compound & symmetry & theory & volume per atom [Å³ per atom] & measured \\
\hline
monoclinic PtCu6 & C2/m & DFT-PBE & 12.6 & - \\
monoclinic YLuSi2O7 & C2 & SevenNet-l3i5 (machine-learned potential) & 13.0 & - \\
Sc2AlGaO6 & R3 & rSCAN & 10.2 & - \\
monoclinic TaW & Pm & DFT (LDA) & 16.2 & - \\
cubic ordered PbSe0.75S0.25 & Pm-3m & DFT-PBEsol & 27.8 & - \\
monoclinic TaVO5 & P2_1/m & PET-OMat-S+D3(BJ) (machine-learned potential) & 13.1 & TaVO5 (Pnma): volume = 16.19 Å³/atom (diffraction) \\
hcp Au & P6_3/mmc & DFT-PBEsol & 17.3 & volume = 17.77 Å³/atom (diffraction) \\
monoclinic ordered Sn0.5Si0.5HfO4 & P2 & DFT-PBE & 11.1 & - \\